Measurements on AlN (P63mc) find an electron affinity of 1.9 eV.
Q: What does revTPSS give for the (101̄0) facet of w-aluminum nitride (16.2 Å thick layer)?
A: The electron affinity is 2.75 eV.

Q: What does GGA-PBEsol give for WAlN₂ [P3m1]?
A: The lattice constant a is 2.972 Å, the lattice constant c is 5.770 Å, the density is 8.986 g/cm³, the mean distance to the nearest neighbour is 1.894 Å and the shortest distance between two atoms is 1.841 Å.

Q: What does r2SCAN+rVV10 give for Pb incorporated on the Al sublattice (Pb(Al)) in CoAl₃ [Pm3̄m] (site fraction 1/24) (remark: doubtful: it includes the strain energy of another functional's geometry)?
A: The substitution energy is 2.98 eV.

Q: What does r²SCAN give for Se incorporated on the S sublattice (Se(S)) (next to 2 Hf and 2 Te) in a sheet of Hf₂Te₃S₃ (dopant: Se, 16.7%) (remark: doubtful)?
A: The work function is 4.87 eV.

Task: estimate the PET-OMAD-S (machine-learned potential) result for SnGe₅N₈ [Pm].
Answer: volume 13.0 Å³ per atom

When LiTaO3 (R3c) is measured, the volume is 10.56 Å³/atom (diffraction).
Task: estimate the MACE-MPA-0 (machine-learned potential) result for LiTaO3 [R-3c].
Answer: volume 11.0 Å³ per atom

Q: What does GGA-PBEsol give for the (101̄0) facet of NbReSi [P6̄2m] (17.7 Å thick layer)?
A: The mean distance to the nearest neighbour is 2.509 Å, the distance between the film's outermost nuclei is 16.13 Å and the shortest distance between two atoms is 2.349 Å.

Task: estimate the r²SCAN result for TiWO₅ [Pmn2₁].
Answer: calculated band gap 1.48 eV

Q: What does SevenNet-l3i5 (machine-learned potential) give for a neutral Nb vacancy (V(Nb)) in AlNbN₂ [R3̄m] (28-atom cell, μ_i = μ_i(pure element))?
A: The defect formation energy is 0.84 eV.

Q: What does HSE give for a neutral W antisite on the Mo site (W(Mo)) in a sheet of WMo₂S₆ (36 atoms per supercell)?
A: The ionization potential is 6.27 eV.

Task: estimate the GGA-PBEsol result for spinel CdIn2O4 [Fd-3m].
Answer: bulk modulus 136 GPa

Q: What does r²SCAN give for the (11-20) surface of FePd [R-3m] (5.4 Å film)?
A: The density of states within about 0.2 eV of the Fermi level is 0.675 states/eV per atom, the spin polarisation near the Fermi level is -65.78 % and the largest spin moment on one atom is 3.205 μB.

Q: What does DFT-LDA give for I substituting for Te (next to 3 In) in In3GaTe2Se2 [P3m1] (25% I)?
A: The calculated gap between filled and empty levels is 0.000 eV.

Task: estimate the DFT-LDA result for the (100) facet of MgZn₄S₅ [Imm2] (5.7 Å thick layer).
Answer: calculated band gap 2.77 eV

Task: estimate the HSE result for the (112̄0) facet of Al₂NP [P3m1] (10.5 Å thick layer).
Answer: ionization potential 5.44 eV

In experiments on ZnCO3 (R-3c), the formation enthalpy is -812.78 kJ/mol (smithsonite, 298 K).
Q: What does GGA-PBEsol give for smithsonite (zinc carbonate) [R3̄c]?
A: The energy of formation is -1.50 eV per atom.

Q: What does HSE give for a sheet of BiSbSe2Te [R3m] (3 layers) (remark: doubtful: the run may have ended in a false, metastable or unconverged electronic or spin state)?
A: The electron affinity is 4.64 eV.

Q: What does GGA-PBEsol give for YAgW₂O₈ [C2/m]?
A: The energy of formation is -2.30 eV per atom.

Q: What does PBE+D3(BJ) give for Sb2S3 [C2/m]?
A: The mean spacing of the layers is 8.930 Å.

Task: estimate the GGA-PBEsol result for the (001) surface of K2MnF4 [I4/mmm] (19.7 Å film).
Answer: electron affinity 1.07 eV

Task: estimate the MACE-MPA-0 (machine-learned potential) result for the (010) surface of CoCuSi2 [Pmc21] (11.3 Å film).
Answer: surface energy 1.43 J/m²

Task: estimate the DFT-LDA result for B1 indium nitride.
Answer: density of states within about 0.4 eV of the Fermi level 0.044 states/eV per atom

Task: estimate the r²SCAN result for the (100) surface of LaGeSi [I-4m2] (8.6 Å film).
Answer: density of states within about 0.2 eV of the Fermi level 0.443 states/eV per atom

Task: estimate the GGA-PBEsol result for the (001) facet of Mn₂CoO₃ [Immm] (8.9 Å thick layer).
Answer: mean distance to the nearest neighbour 2.067 Å, distance between the film's outermost nuclei 7.336 Å and shortest distance between two atoms 2.010 Å

Task: estimate the PBE+D3(BJ) result for BiSbS₂I₂ [Pmc2₁].
Answer: energy of formation -0.59 eV per atom

In the lab, Ge3N4 (phase not stated) shows a formation enthalpy of -15.7 kcal/mol (298 K).
Task: estimate the PBE+D2 result for germanium nitride [I4̄3d] (remark: doubtful: it includes the strain energy of another functional's geometry).
Answer: energy of formation -0.15 eV per atom

Q: What does GGA-PBE give for Ga₄As₃P [P4̄3m]?
A: The density is 4.830 g/cm³, the mean distance to the nearest neighbour is 2.438 Å, the lattice constant a is 5.686 Å, the mean distance from P to its 4 nearest neighbours is 2.415 Å and the mean distance from As to its 4 nearest neighbours is 2.478 Å.

Task: estimate the HSE result for a neutral O interstitial in LaYSc2O6 [R3] (30-atom cell).
Answer: calculated widest gap near the Fermi level 5.425 eV and calculated gap between filled and empty levels 5.425 eV

Q: What does PET-OMAD-S (machine-learned potential) give for the (112̄0) facet of In₂AlP₂As [P3m1] (4.2 Å thick layer)?
A: The surface energy is 0.58 J/m².

Q: What does GGA-PBE give for the (010) surface of RbAlO2 [Pna21] (4.0 Å film)?
A: The surface energy is 1.03 J/m².

Task: estimate the MACE-MPA-0 (machine-learned potential) result for Ag₂ZnSiSe₄ [I4̄].
Answer: energy of formation -0.40 eV per atom

Task: estimate the GGA-PBE result for the (110) surface of Mn2ZnAl [P4/mmm] (7.7 Å film).
Answer: density of states within about 0.2 eV of the Fermi level 0.847 states/eV per atom, spin polarisation near the Fermi level -28.93 % and largest spin moment on one atom 3.152 μB